DFT results

Task: estimate the PET-OMAD-S (machine-learned potential) result for ordered Sc₀.₇₅Al₀.₂₅N (No. 187).
Answer: average volume per atom 12 Å³ per atom

Task: estimate the PBE result for Na₄MgAu (No. 97).
Answer: average volume per atom 29 Å³ per atom

Q: What does SevenNet-l3i5 (machine-learned potential) give for SrTiI₂ (No. 164)?
A: The average volume per atom is 30 Å³ per atom.

Task: estimate the r²SCAN result for A15 niobium-germanium (No. 223) (under biaxial strain of +1% in the (110) plane).
Answer: average volume per atom 17 Å³ per atom
In the lab, unstrained Nb3Ge (Pm-3n) shows a volume of 17.25 Å³/atom (diffraction).

Task: estimate the PET-OMat-S+D3(BJ) (machine-learned potential) result for HfZr₂GeO₈ (No. 38) (under an applied pressure of 3 GPa).
Answer: average volume per atom 11 Å³ per atom

Task: estimate the CHGNet 0.3.0 (machine-learned potential) result for InGaO₃ (No. 155).
Answer: average volume per atom 12 Å³ per atom
When InGaO3 (P63/mmc) is measured, the volume is 11.42 Å³/atom (diffraction).

Task: estimate the MACE-MPA-0 (machine-learned potential) result for PtLiSi (F-43m) (+2% biaxial strain in the (001) plane).
Answer: average volume per atom 16 Å³ per atom

Task: estimate the PET-OMAD-S (machine-learned potential) result for NbTaN2 (P-6m2) (-1% biaxial strain in the (0001) plane).
Answer: average volume per atom 10 Å³ per atom

Task: estimate the LDA result for AlCu (No. 166).
Answer: average volume per atom 13 Å³ per atom
Measurements on AlCu (C2/m) find a volume of 14.03 Å³/atom (diffraction).

Q: What does PET-OMat-S (machine-learned potential) give for B2NP (P3m1)?
A: The average volume per atom is 9 Å³ per atom.

Q: What does MACE-MPA-0 (machine-learned potential) give for ordered PbZr₀.₅Ti₀.₅O₃ (No. 38)?
A: The average volume per atom is 14 Å³ per atom.

Task: estimate the MS2 result for NaI (Fm-3m).
Answer: average volume per atom 34 Å³ per atom
Measurements on it find a volume of 33.90 Å³/atom (diffraction).

Task: estimate the PBEsol result for In2PAs (R3m).
Answer: average volume per atom 27 Å³ per atom

Task: estimate the PBEsol result for ordered In₀.₇₅Ga₀.₂₅Te (No. 97) (under biaxial strain of +1.5% in the (110) plane).
Answer: average volume per atom 30 Å³ per atom

Q: What does r2SCAN+rVV10 give for pyrite-type PdS2 (Pa-3)?
A: The average volume per atom is 17 Å³ per atom.
When PdS2 (Pbca) is measured, the volume is 18.99 Å³/atom (diffraction).

Q: What does LDA give for GeBi₂Sb₂Se₇ (No. 156) (under biaxial strain of -1% in the (0001) plane)?
A: The average volume per atom is 25 Å³ per atom.

Q: What does PET-OMat-S (machine-learned potential) give for Sn₂CSi₅ (No. 6)?
A: The average volume per atom is 21 Å³ per atom.

Task: estimate the r²SCAN result for ScGaN2 (P4/mmm).
Answer: average volume per atom 11 Å³ per atom

Q: What does PBE give for 2H-indium arsenide?
A: The average volume per atom is 30 Å³ per atom.
When InAs (F-43m) is measured, the volume is 27.79 Å³/atom (diffraction).

Q: What does PET-OMat-S+D3(BJ) (machine-learned potential) give for zinc silicon nitride (No. 160) (under biaxial strain of +2.4% in the (0001) plane)?
A: The average volume per atom is 11 Å³ per atom.

Q: What does PBE give for ZrTaGe₂ (No. 25) (under an applied pressure of 2.5 GPa)?
A: The average volume per atom is 18 Å³ per atom.

Q: What does PET-OMAD-S (machine-learned potential) give for rhombohedral bismuth (No. 166)?
A: The average volume per atom is 34 Å³ per atom.
In experiments on it, the volume is 35.38 Å³/atom (diffraction).

Q: What does PET-OMat-S (machine-learned potential) give for As3Se2S (P-3m1) (at 5 GPa)?
A: The average volume per atom is 19 Å³ per atom.

Q: What does PBE give for AgCuSn (No. 139) (+2% strain applied along the [110] axis)?
A: The average volume per atom is 19 Å³ per atom.

Q: What does PBE+D3(BJ) give for ordered Nb₀.₅Ta₀.₅MoS₄ (No. 44)?
A: The average volume per atom is 18 Å³ per atom.

Task: estimate the r2SCAN+D3(BJ) result for Se (P3121) (remark: doubtful: it relaxed to a cell whose proportions differ from the given one's by over 8%).
Answer: average volume per atom 27 Å³ per atom
In experiments on it, the volume is 27.26 Å³/atom (diffraction).

Q: What does PET-OMAD-S (machine-learned potential) give for PtPd₃Ge₂Si₂ (No. 6) (under an applied pressure of 4 GPa)?
A: The average volume per atom is 15 Å³ per atom.

Q: What does PBEsol give for Ba₂ZrPbO₆ (No. 123) (-2% strain applied along the [110] axis)?
A: The average volume per atom is 15 Å³ per atom.

Task: estimate the PBE result for MgZn₅Te₆ (No. 8).
Answer: average volume per atom 30 Å³ per atom

Task: estimate the rev-vdW-DF2 result for NbWMo₂S₈ (No. 25) (-2% strain applied along the [010] axis).
Answer: average volume per atom 18 Å³ per atom

Q: What does MACE-MPA-0 (machine-learned potential) give for tetragonal lead titanate (No. 99)?
A: The average volume per atom is 14 Å³ per atom.
Experiment gives PbTiO3 (P4mm) a volume of 12.67 Å³/atom (158 K, diffraction).

Q: What does PBE give for Au₃PdSn₄ (No. 10)?
A: The average volume per atom is 23 Å³ per atom.